AgAlSeS (I212121) was studied in r2SCAN+rVV10, where its formation energy from the elements equals -0.81 eV atom⁻¹.
Cd3Sn2TeI4Br4 (P3m1) was studied in G0W0 with spin-orbit coupling, where its calculated energy band gap equals 1.00 eV.
Li2ZnGeSe4 (I-4) was studied in derived from HSE06, and from the study of doping limits (r2SCAN+rVV10, against HSE06's band edges), where its width of the Fermi-level window between the doping limits equals 1.27 eV.
Within HSE06, Zn5Se4S (R3m) is found to have a calculated Eg (direct) of 2.46 eV. Experimentally, ZnS0.2Se0.8 (P63mc) has a band gap of 2.84 eV (nanostructure, UV-vis absorption edge).
Within r2SCAN, PtHf8As4Te8 (R-3m) is found to have a formation energy from the elements of -0.96 eV atom⁻¹.
Within HSE06, K3SbO (P3m1) is found to have a calculated Eg (direct) of 1.44 eV.
Within r2SCAN+rVV10, the tungsten molybdenum oxide W3Mo2O15 (P21/m) is found to have a B0 of 71 GPa.
The (131) surface of TaNb3In10 (Amm2) (slab: large) was studied in r2SCAN, where its H adsorption energy (r2SCAN) equals -0.44 eV, its N adsorption energy (r2SCAN) equals -0.65 eV and its r²SCAN adsorption energy difference ΔE_H* − ΔE_N* equals 0.21 eV.
BaLaTi4As4O2 (P4/mmm) was studied in r2SCAN, where its net spin moment equals 0.00 μ_B/atom.
Within r2SCAN, MgRu2ZnSi2 (P-4m2) is found to have a calculated energy band gap of 0.00 eV.
the zirconium tantalum carbide Zr4Ta4C7 (I4/mmm) was studied in r2SCAN, where its net spin moment equals 0.00 μ_B/atom.
Within r2SCAN, the cobalt aluminum germanide Co3Al2Ge4 (P-3m1) is found to have a mass per unit volume of 6.64 g/cm^3, a decomposition energy ΔEd (compound minus competing phases) of 148 meV atom⁻¹, an atomisation energy per atom of 4.21 eV atom⁻¹ and a DOS at EF of 0.49 per eV per atom.
KBa4Sr3Bi3Te3(13-41) surface (R3) was studied in r2SCAN+rVV10, where its surface energy per unit area equals 0.63 J/m2.
Within r2SCAN+rVV10, the silver hafnium fluoride Ag5Hf2F13 (P1) is found to have an elastic shear modulus of 10 GPa and a modulus of elasticity of 28 GPa.
Within r2SCAN+rVV10, the (001) surface of SrTa18Mo16As4 (P4/mmm) is found to have a surface energy per unit area of 0.87 J/m2.
Within HSE06, tetragonal LaVO4 is found to have a formation energy from the elements of -3.16 eV atom⁻¹.
Within r2SCAN+rVV10, without spin-orbit coupling, averaged at 300 K, over all directions, GaVI3 (R3c) is found to have a direction-averaged hole mass of 6.67 m_0.
the magnesium cadmium zinc sulfide Mg2CdZn2S5 (Pm) was studied in HSE06, where its calculated Eg (direct) equals 3.17 eV.
Within r2SCAN, a (10-10)-oriented surface of La-Ni-Zn compound LaNi2Zn3 (P6/mmm) (no spin) is found to have an electron work function of 3.85 eV.
A (0001)-oriented surface of Ru-Pt compound Ru2Pt (R-3m) was studied in r2SCAN, where its surface energy per unit area equals 1.27 J/m2.
the magnesium cadmium oxide Mg7CdO8 (P4/mmm) was studied in HSE06, where its calculated energy band gap equals 3.36 eV.
the potassium gadolinium scandium oxide K3GdSc2O6 (C2/m) was studied in r2SCAN+U, at the ground state's structure, where its estimated EC − E_5d(Ce³⁺) equals 0.35 eV.
The (001) surface of NaLiAc2O2Te2 (P4/nmm) was studied in HSE06, as a correction to r2SCAN+rVV10, where its HSE06 ionization potential of the most stable surface equals 4.00 eV and its electron affinity χ calculated with HSE06 equals 0.97 eV.
CuZnAl2GeAs3S2 (C222) was studied in r2SCAN, where its formation energy from the elements equals -0.56 eV atom⁻¹.
BiBeO(PO4) (P21/c) was studied in r2SCAN, where its formation energy from the elements equals -2.24 eV atom⁻¹.
Within r2SCAN, the (112) surface of LiMgGaP2 (Fdd2) is found to have a surface energy per unit area of 0.73 J/m2.
Sr3SiO5 (P4/ncc) was studied in an estimate of Ce³⁺'s light (r2SCAN+U ΔSCF and a learned potential's force constants, scaled to measurement), where its estimated Eem (Ce³⁺, 5d→4f) equals 2.68 eV.
A (1 0 2)-oriented surface of scandium tungsten carbide ScWC2 (Pnma) was studied in r2SCAN, where its electron work function equals 3.90 eV.
the Ti-Ta-Ir compound Ti17TaIr18 (P4/mmm) was studied in r2SCAN, where its atomic volume equals 14.9 A^3/atom.
the Ta-Pt-Zn compound TaPt5Zn (P4/mmm) was studied in r2SCAN, where its elastic shear modulus equals 99 GPa and its modulus of elasticity equals 257 GPa.
the silver aluminum boride Ag12Al5B (Amm2) was studied in r2SCAN, where its mass per unit volume equals 8.22 g/cm^3, its decomposition energy ΔEd (compound minus competing phases) equals 188 meV atom⁻¹, its atomisation energy per atom equals 3.13 eV atom⁻¹ and its DOS at EF equals 0.27 per eV per atom.
Within G0W0 from r2SCAN, before the exciton, the lanthanum yttrium oxide La4Y2O9 (C2/m) is found to have a calculated Eg (G0W0, no excitonic correction) of 5.70 eV.